Simulation summary

In3GaAl2Sb5P [Cm] was studied in LDA (VWN) (remark: doubtful: the gap is so narrow that the bands may be crossed or inverted), where its calculated direct band gap equals 0.053 eV.
Within r²SCAN, K2MgP2Rb2 [R-3m, no. 166] (using the Rb2K2CdP2 cell parameters) is found to have a calculated direct band gap of 0.999 eV.
CdAl2O4 [Imma] (on the lattice of CdFe2O4) was studied in HSE, where its calculated direct band gap equals 3.233 eV, its shear modulus (VRH average) equals 71.60 GPa, its VRH-averaged elastic modulus E equals 180.2 GPa, its ν_H equals 0.259, its polycrystalline P-wave velocity equals 6.846 km/s and its isotropic aggregate V_S equals 3.906 km/s.
Within DFT-LDA, K2ZrCl4Br2 [I4/m] is found to have a calculated direct band gap of 3.138 eV.
Within LAK, post-perovskite GeMgO3 (+0.5% (001) biaxial strain) is found to have a calculated direct band gap of 3.563 eV. When unstrained GeMgO3 (Pbca) is measured, the optical gap is 5.68 eV (polycrystal, 295 K, diffuse reflectance).
AgO7ScV2 [C2, no. 5] was studied in PBEsol+U, where its calculated direct band gap equals 2.424 eV.
Within HSE06+D3, TaNbI6Br2 [C2] (+0.75% uniaxial strain along [010]) is found to have a calculated direct band gap of 1.060 eV, a strain-induced change in total energy of 0.355 meV/atom and an axial stress under uniaxial loading (tensile positive) of 0.481 GPa.
Within evGW0@r2SCAN, BaCaSc4O8 [F-43m] is found to have a calculated direct band gap of 6.418 eV.
InO4ScZn [R3m, no. 160] (-1% (0001) biaxial strain) was studied in revTPSS, where its calculated direct band gap equals 1.851 eV.
Within SG4, antiperovskite GeOSr3 [Pnma, no. 62] (under an applied pressure of 6 GPa) (remark: doubtful: the gap is so narrow that the bands may be crossed or inverted) is found to have a calculated direct band gap of 0.098 eV.
Within DD-r2SCANH, Y3ScO6 [R-3] is found to have a calculated direct band gap of 7.160 eV.
ordered LaAl0.25Ga0.75O3 [P-1, no. 2] was studied in B1WC, where its calculated direct band gap equals 5.741 eV.